{"formula": "LaCuS2", "sg": "P2_1/c", "xc": "rev-vdW-DF2", "theoretical width of the largest electronic gap close to E_F [eV]": 1.255, "theoretical highest occupied to lowest unoccupied eigenvalue gap [eV]": 1.255}
{"formula": "fergusonite lanthanum niobate", "case": "Ru_Nb, 1/4 substitution", "measured": "LaNbO4 (C2/c): optical gap = 4.35 eV (from a fit that allows for excitons, at an unstated temperature, by diffuse reflectance, on a powder)", "xc": "CAM-B3LYP", "remark": "doubtful", "theoretical width of the largest electronic gap close to E_F [eV]": 5.195}
{"formula": "Ga2GeO5", "sg": "Pnnm", "case": "vanadium atom occupying a germanium lattice site, 1/4 substitution", "xc": "HSE", "remark": "doubtful", "theoretical width of the largest electronic gap close to E_F [eV]": 2.952}
{"formula": "rock-salt CaO", "sg": "Fm-3m", "case": "Re substituting for Ca, 1 in 16", "measured": "undoped CaO (Fm-3m): band gap = 7.0 eV", "xc": "GGA-PBEsol", "remark": "doubtful: the run may have ended in a false, metastable or unconverged electronic or spin state", "theoretical width of the largest electronic gap close to E_F [eV]": 2.227, "theoretical highest occupied to lowest unoccupied eigenvalue gap [eV]": 0.000}
{"formula": "LiSrBi", "sg": "Pnma", "xc": "HSE", "theoretical width of the largest electronic gap close to E_F [eV]": 1.074, "theoretical highest occupied to lowest unoccupied eigenvalue gap [eV]": 1.074}
{"formula": "chalcopyrite silver indium telluride", "case": "Gd_Ag, 1/8 substitution", "measured": "undoped AgInTe2 (chalcopyrite, I-42d): band gap = 0.95 eV", "xc": "r²SCANh", "remark": "doubtful: the k-mesh, or the interpolation on it, may be too coarse", "theoretical width of the largest electronic gap close to E_F [eV]": 0.726}
{"formula": "stannite CZTSe", "case": "Mn_Cu, 1/8 substitution", "measured": "undoped Cu2ZnSnSe4 (I-4): band gap = 1.0 eV (direct)", "xc": "HSE", "remark": "doubtful: the moment doesn't fit the electron count, so bands are partly filled on this k-mesh", "theoretical width of the largest electronic gap close to E_F [eV]": 0.419, "theoretical highest occupied to lowest unoccupied eigenvalue gap [eV]": 0.000, "total magnetic moment per cell [Bohr magnetons]": 4.75, "largest on-site spin moment [Bohr magnetons]": 4.489}
{"formula": "trirutile Ta2VO6", "xc": "HISS", "remark": "not the ground state", "theoretical width of the largest electronic gap close to E_F [eV]": 2.393, "theoretical highest occupied to lowest unoccupied eigenvalue gap [eV]": 2.393, "largest on-site spin moment [Bohr magnetons]": 2.404}
{"formula": "Ag2ZnGeTe4", "sg": "I-4", "xc": "AM05", "theoretical width of the largest electronic gap close to E_F [eV]": 0.684, "theoretical highest occupied to lowest unoccupied eigenvalue gap [eV]": 0.055}
{"formula": "Na2CdSnBr6", "sg": "R3", "xc": "HSE", "theoretical width of the largest electronic gap close to E_F [eV]": 2.994, "theoretical highest occupied to lowest unoccupied eigenvalue gap [eV]": 2.994}
{"formula": "In5NP2As2", "sg": "Cm", "case": "neutral As-on-P antisite (site 2 of 2), 30-atom cell", "xc": "r²SCANh", "theoretical width of the largest electronic gap close to E_F [eV]": 0.216, "theoretical highest occupied to lowest unoccupied eigenvalue gap [eV]": 0.216}
{"formula": "GaAl5As3Sb3", "sg": "Pm", "case": "Be_Al (site 2 of 5), 1/20 substitution", "xc": "r²SCAN+rVV10", "theoretical width of the largest electronic gap close to E_F [eV]": 1.002, "theoretical highest occupied to lowest unoccupied eigenvalue gap [eV]": 0.000}
{"formula": "SrPS3", "sg": "P21/c", "xc": "HSE", "theoretical width of the largest electronic gap close to E_F [eV]": 4.309, "theoretical highest occupied to lowest unoccupied eigenvalue gap [eV]": 4.309}
{"formula": "scheelite-type CaMoO4", "sg": "I41/a", "case": "Er substituting for Mo, 1 in 8", "measured": "undoped CaMoO4 (I41/a): band gap = 3.87 eV (powder, optical band gap)", "xc": "DD-RSH-CAM", "remark": "doubtful", "theoretical width of the largest electronic gap close to E_F [eV]": 2.481}
{"formula": "HgZnSe2", "sg": "P1", "case": "Zn_Hg^0 (site 1 of 2), simulation box of 32 atoms", "xc": "evGW@r²SCAN", "theoretical width of the largest electronic gap close to E_F [eV]": 0.754, "theoretical highest occupied to lowest unoccupied eigenvalue gap [eV]": 0.754}
{"formula": "Cd4HgS3Se2", "sg": "Cm", "case": "Cu_Cd (next to 4 Se), 1/12 substitution", "xc": "r²SCAN0", "theoretical width of the largest electronic gap close to E_F [eV]": 1.097, "theoretical highest occupied to lowest unoccupied eigenvalue gap [eV]": 0.000}
{"formula": "AlB2PAs2", "sg": "Imm2", "case": "neutral As vacancy, 30-atom cell", "xc": "PBE0", "remark": "doubtful: the run may have ended in a false, metastable or unconverged electronic or spin state", "theoretical width of the largest electronic gap close to E_F [eV]": 0.704, "theoretical highest occupied to lowest unoccupied eigenvalue gap [eV]": 0.000}
{"formula": "Cs2Hg3Se4", "sg": "C2/m", "measured": "Cs2Hg3Se4 (Ibam): band gap = 2.1 eV", "xc": "B1WC", "theoretical width of the largest electronic gap close to E_F [eV]": 2.129, "theoretical highest occupied to lowest unoccupied eigenvalue gap [eV]": 2.129}
{"formula": "GaAl3PAs3", "sg": "Amm2", "case": "Ga_P^0, simulation box of 64 atoms", "xc": "HISS", "remark": "doubtful", "theoretical width of the largest electronic gap close to E_F [eV]": 0.745}
{"formula": "Cd5Hg3S4Se4", "sg": "R3m", "xc": "HSE", "theoretical width of the largest electronic gap close to E_F [eV]": 0.669, "theoretical highest occupied to lowest unoccupied eigenvalue gap [eV]": 0.669}
{"formula": "scandium niobate (ScNbO4)", "sg": "C2/m", "case": "Al_Sc, 1/6 substitution", "measured": "undoped ScNbO4 (monoclinic wolframite-type, P2/c): band gap = 4.8 eV (powder, UV-vis diffuse reflectance)", "xc": "HSE", "theoretical width of the largest electronic gap close to E_F [eV]": 4.944, "theoretical highest occupied to lowest unoccupied eigenvalue gap [eV]": 4.944}
{"formula": "K2NaIrH6", "sg": "Fm-3m", "case": "Cd_Ir, 1/4 substitution", "xc": "MS2", "theoretical width of the largest electronic gap close to E_F [eV]": 2.275, "theoretical highest occupied to lowest unoccupied eigenvalue gap [eV]": 0.000}
{"formula": "6H-silicon carbide", "sg": "P6_3mc", "measured": "band gap = 3.0 eV (6H, 300 K)", "xc": "HSE12s", "theoretical width of the largest electronic gap close to E_F [eV]": 2.955, "theoretical highest occupied to lowest unoccupied eigenvalue gap [eV]": 2.955}
{"formula": "RbHg2InTe4", "sg": "I222", "case": "neutral Rb interstitial, 32-atom cell", "xc": "HSE", "theoretical width of the largest electronic gap close to E_F [eV]": 1.780, "theoretical highest occupied to lowest unoccupied eigenvalue gap [eV]": 0.000}
{"formula": "bismuth triselenide (Bi2Se3)", "sg": "P2_1/m", "measured": "Bi2Se3 (layered, ambient-pressure phase, R-3m): band gap = 0.16 eV (optical)", "xc": "HSE", "theoretical width of the largest electronic gap close to E_F [eV]": 1.494, "theoretical highest occupied to lowest unoccupied eigenvalue gap [eV]": 1.494}
{"formula": "In2MnZr2S6", "sg": "C2/m", "case": "Pb substituting for In, 1 in 6", "xc": "HSE", "remark": "not the ground state", "theoretical width of the largest electronic gap close to E_F [eV]": 0.916, "theoretical highest occupied to lowest unoccupied eigenvalue gap [eV]": 0.000, "total magnetic moment per cell [Bohr magnetons]": 14, "largest on-site spin moment [Bohr magnetons]": 4.520}
{"formula": "LiNbO3-type magnesium metatitanate", "sg": "R3c", "case": "Sr_Ti, 1/8 substitution", "measured": "undoped MgTiO3 (R-3): band gap = 3.7 eV (298 K)", "xc": "AM05", "theoretical width of the largest electronic gap close to E_F [eV]": 2.487, "theoretical highest occupied to lowest unoccupied eigenvalue gap [eV]": 0.236}
{"formula": "antifluorite lithia", "case": "Re_Li, 1/32 substitution", "measured": "undoped Li2O (Fm-3m): optical gap = 6.6 eV (optical absorption)", "xc": "DFT-LDA", "theoretical width of the largest electronic gap close to E_F [eV]": 1.500, "theoretical highest occupied to lowest unoccupied eigenvalue gap [eV]": 0.322}
{"formula": "Pb6SnS3Se4", "sg": "P1", "xc": "PBEsol0+SOC", "remark": "doubtful: the k-mesh, or the interpolation on it, may be too coarse", "theoretical width of the largest electronic gap close to E_F [eV]": 0.326, "theoretical highest occupied to lowest unoccupied eigenvalue gap [eV]": 0.326}
{"formula": "Sr2CdO3", "sg": "Imm2", "xc": "optB88-vdW", "theoretical width of the largest electronic gap close to E_F [eV]": 1.588, "theoretical highest occupied to lowest unoccupied eigenvalue gap [eV]": 1.588}
{"formula": "Zn8S5SeTe2", "sg": "P3m1", "xc": "HSE", "theoretical width of the largest electronic gap close to E_F [eV]": 1.165, "theoretical highest occupied to lowest unoccupied eigenvalue gap [eV]": 1.165}
{"formula": "strontium pyrotantalate (Sr2Ta2O7)", "sg": "Cmcm", "case": "Br_O (site 4 of 5), 1/28 substitution", "measured": "undoped Sr2Ta2O7 (Cmcm): band gap = 4.5 eV", "xc": "HSE", "remark": "doubtful: the cell isn't fully relaxed", "theoretical width of the largest electronic gap close to E_F [eV]": 4.315, "theoretical highest occupied to lowest unoccupied eigenvalue gap [eV]": 0.000}